{"compound": "Ba3In2O6", "space_group": "I4/mmm", "method": "r2SCAN", "thermal expansion coefficient along the a axis at 300 K [×10⁻⁶ K⁻¹]": 10.3, "thermal expansion coefficient along the b axis at 300 K [×10⁻⁶ K⁻¹]": 10.3, "lattice thermal expansion coefficient (1/c)(dc/dT) at 300 K [×10⁻⁶ K⁻¹]": 19.3}
{"compound": "hP12-tungsten diboride", "space_group": "No. 194", "method": "r2SCAN", "thermal expansion coefficient along the a axis at 300 K [×10⁻⁶ K⁻¹]": 3.9, "thermal expansion coefficient along the b axis at 300 K [×10⁻⁶ K⁻¹]": 3.9, "lattice thermal expansion coefficient (1/c)(dc/dT) at 300 K [×10⁻⁶ K⁻¹]": 6.6, "experiment": "linear thermal expansion coefficient = 3.6 10⁻⁶/K (in the basal plane, 300 K, high-temperature X-ray powder diffraction), linear thermal expansion coefficient = 4.2 10⁻⁶/K (along c, 300 K, high-temperature X-ray powder diffraction)"}